We ran r2SCAN on La2Pd5Au12 (R-3m) and found that its volume is 19.0 Å³/atom.

When Fe1 Ir3 O8 (Immm) is calculated with r2SCAN, the volume is 10.6 Å³/atom.

We ran r2SCAN+U on Fe1 La1 O4 Sr1 (I4mm) and found that its volume is 13.6 Å³/atom.

We ran r2SCAN on MgPd2Au (I4/mmm) and found that its volume is 15.8 Å³/atom.

When Na2B2Se7 (C2/c) is calculated with r2SCAN, the volume is 24.0 Å³/atom. When it is measured, the volume is 23.54 Å³/atom (diffraction).

When As2SeS2 (P21/c) is calculated with r2SCAN+rVV10, the volume is 24.3 Å³/atom.

We ran r2SCAN on NdNiGa4 (Cmcm) and found that its volume is 17.6 Å³/atom.

When NiZnGa4 (I4/mcm) is calculated with r2SCAN+rVV10, the volume is 15.1 Å³/atom.

When Ca8InCr7F40 (P-1) is calculated with r2SCAN+U, the volume is 14.4 Å³/atom.

When H1 In2 Ir2 O8 (P1) is calculated with r2SCAN, the volume is 10.9 Å³/atom.

We ran r2SCAN+rVV10 on Bi3 In1 S6 (P2_1/m) and found that its volume is 25.3 Å³/atom.

When C2 Hf1 Mo1 (R3m) is calculated with r2SCAN, the volume is 11.4 Å³/atom.

When InS (indium monosulfide) (Pnnm) is calculated with r2SCAN, the volume is 24.9 Å³/atom. Experimentally, it has a volume of 23.29 Å³/atom (diffraction).

We ran r2SCAN on Ge1 Mo1 O2 (P-1) (spin-restricted) and found that its volume is 12.3 Å³/atom.

We ran r2SCAN on Al2 C2 Nb1 Ti3 (R-3m) (spin-restricted) and found that its volume is 14.1 Å³/atom.

When Au1 Bi2 Pd5 (Pmma) is calculated with r2SCAN, the volume is 17.9 Å³/atom.

When orthorhombic yttrium molybdate (Pbcn) is calculated with r2SCAN+U, the volume is 20.9 Å³/atom. Experimentally, Y2Mo3O12 (P-421m) has a volume of 16.54 Å³/atom (293 K, diffraction).

We ran r2SCAN+rVV10 on S4 Te1 Tl2 (C2/m) and found that its volume is 26.3 Å³/atom.

We ran HSE06+D3 on In3Ga5O12 (Ia-3d) and found that its volume is 10.8 Å³/atom.

We ran r2SCAN on Ag16 Cu8 O32 P7 Pt1 (P1) and found that its volume is 12.8 Å³/atom.

We ran r2SCAN+rVV10 on Na1 Se2 Y1 (R-3m) and found that its volume is 25.2 Å³/atom.

When Ca3 Ge3 Tl2 (Pnma) is calculated with r2SCAN, the volume is 25.6 Å³/atom.

We ran r2SCAN on O48 Pb15 Re1 Ti16 (Cm) and found that its volume is 13.2 Å³/atom.

We ran HSEsol on Cu2 Ge1 Se4 Sr1 (Ama2) and found that its volume is 23.2 Å³/atom.